DFT results

Calculations on tetragonal ordered InP$_{0.4}$As$_{0.6}$ (I$\bar{4}$m2) with HISS yield a calculated energy gap of 1.07 eV. Experiment gives InP0.4As0.6 (alloy, F-43m) a band gap of 0.79 eV (film, 77 K, photoluminescence).

Calculations on rhombohedral WSeO$_6$ (R$\bar{3}$) with DD-r²SCANH yield a calculated energy gap of 2.84 eV.